| Compound | Space group | Case | Theory | Calculated smallest valence-to-conduction band gap at the same k-point [eV] | observed |
|---|---|---|---|---|---|
| Ruddlesden-Popper Sr2ZrO4 | I4/mmm, #139 | -1.6% [001] uniaxial strain | HSE06@PBE | 5.185 | - |
| Sr2TiSnO6 | I4/m, #87 | under an applied pressure of 8 GPa | DFT-LDA | 3.336 | - |
| As4P3I3 | - | sheet, +4% equibiaxial in-plane strain | HSE06@PBE | 0.414 | - |
| InGaS2 | P-6m2, #187 | - | PBEsol+D3(BJ) | 0.987 | - |
| alpha-quartz silicon dioxide | - | biaxially strained by -2% in the (0001) plane | HSE06@PBE | 8.070 | unstrained SiO2 (P42/mnm): optical gap 8.75 eV (single crystal, 290 K, optical absorption threshold) |
| CdBe3S3Se | P3m1, #156 | - | DFT-LDA | 1.985 | - |
| cesium magnesium fluoride | Pm-3m, #221 | +2.4% biaxial strain parallel to (001), zero out-of-plane strain | DFT (PBE) | 6.715 | - |
| MgZnO2 | Cm, #8 | under an applied pressure of 6 GPa | PBE0 | 4.530 | MgZnO2 (alloy, P63mc): band gap 4.5 eV (film) |